Simulation summary

Formula, Space group, Case, Functional, Remark, Result, experimental value
SnGe, R-3m, -, r2SCAN, -, density of states at the Fermi level 0.121 states/eV per atom, -
HfRu5N6, P-6m2, -, PBEsol, -, volume 13.3 Å³ per atom, -
4H diamond (C), P63/mmc, -, GFN1-xTB (tight binding), -, bulk modulus 530 GPa, "C (diamond, Fd-3m): bulk modulus = 435 GPa"
BiTeBr, Pnma, -, r2SCAN+D3(BJ), -, volume 33.7 Å³ per atom, -
Ag11CuSn4, Pm, -, SevenNet-0 (machine-learned potential), -, lowest optical phonon at the zone centre (negative if imaginary) 27.54 cm⁻¹, -
Al6Te7, P21/m, -, PBEsol, -, mean distance from the Te site to its first shell of neighbours 2.791 Å, -
Hg2ZnSTe2, P3m1, in the CdHg2STe2 lattice, MACE-MPA-0 (machine-learned potential), -, bulk modulus 29 GPa, -
hcp Ag, P63/mmc, -, WC, -, volume 16.8 Å³ per atom, volume = 17.81 Å³/atom (diffraction)
In4As3Sb, Cm, -, MACE-MPA-0 (machine-learned potential), -, volume 31.3 Å³ per atom, -
GaCa2CuSe4, I-42m, -, PBE, -, volume 28.8 Å³ per atom, -
Pb2TeSeO6, Pm, -, PBEsol, -, hole mass (harmonic mean over directions) 1.120 m_e, -
Cd2SSe, P3m1, -, PBE+D3(BJ), -, volume 27.3 Å³ per atom, -
ZnMg3O4, R-3m, +0.5% [0001] uniaxial strain, PBE, doubtful, mean transverse strain -0.094 %, -
goethite (HFeO2), Pnma, moments aligned ferromagnetically, PBE, doubtful, density of states within about 0.4 eV of the Fermi level 0.744 states/eV per atom; spin polarisation near the Fermi level -25.26 %, -
Ti2NaCAs, P4mm, -2.4% [100] uniaxial strain, RPBE, -, "energy relative to the unstrained cell 3.406 meV/atom; uniaxial stress, positive in tension -2.009 GPa", -
BN, P-6m2, -2.4% biaxial strain in the (0001) plane, GFN1-xTB (tight binding), -, "energy relative to the unstrained cell 38.48 meV/atom; mean in-plane stress, positive in tension -29.38 GPa", -
SnInTe2, P4/mmm, -, r2SCAN, -, lowest optical phonon at the zone centre (negative if imaginary) 35.14 cm⁻¹, -
NbTaSb2, Pc, -, PET-OMAD-S (machine-learned potential), -, shear modulus (Hill average) 65.39 GPa; Young's modulus (Hill average) 169.8 GPa; Poisson's ratio (Hill average) 0.298; longitudinal speed of sound in a polycrystal 4.686 km/s; transverse speed of sound in a polycrystal 2.512 km/s; elastic Debye temperature 304.0 K, -
AlGaO3, R3c, +3.6% biaxial strain in the (0001) plane, LDA, without LO-TO splitting, top optical phonon 671 cm⁻¹, -
AsSbSTe2, R3m, -, LDA, -, mean electron mass 0.28 electron masses, -
SnWS4, P2/m, -, rev-vdW-DF2, -, volume 21.1 Å³ per atom, -
Ga6SeS5, Cm, -, PBE+D3(BJ), -, mean electron mass 0.17 electron masses, -
Pb2SnTiO6, P4/mmm, -, PBEsol, doubtful, mean electron mass 0.70 electron masses, -
SnSSe, -, ultrathin sheet, PBE, -, lowest optical phonon at the zone centre (negative if imaginary) 129.2 cm⁻¹, -
CrTaNbC3, P3m1, -, MACE-MPA-0 (machine-learned potential), -, shear modulus (Hill average) 166.7 GPa; Young's modulus (Hill average) 423.7 GPa; elastic constant C11 523.3 GPa; elastic constant C12 192.4 GPa; elastic constant C13 211.0 GPa; elastic constant C33 497.5 GPa, -
Ag2Se, I4/mmm, -, SevenNet-l3i5 (machine-learned potential), -, volume 22.6 Å³ per atom, "Ag2Se (P212121): volume = 19.86 Å³/atom (290 K, diffraction)"
HfPd4Si, Pmmn, -, MACE-MPA-0 (machine-learned potential), -, energy of formation -0.65 eV per atom, -
WMoBi2I2, P-6m2, -, LDA, -, volume 24.5 Å³ per atom, -
Si5Ge2Sn3, Cm, +1% (001) biaxial strain, LDA, -, "energy relative to the unstrained cell 1.846 meV/atom; mean in-plane stress, positive in tension 1.306 GPa", -
HfSi2O6, C2, -, HSE03, -, calculated smallest direct gap 6.673 eV, -
ZnCaO2, R3m, "R3m-ordered, unlike-pair fraction 38%", LDA, doubtful: it includes the strain energy of another functional's geometry, energy of formation -2.45 eV per atom, -
V2CdBa3O9, P-3m1, in the Ba3CdTa2O9 lattice, PBE, doubtful, hole mass (harmonic mean over directions) 1.460 m_e, -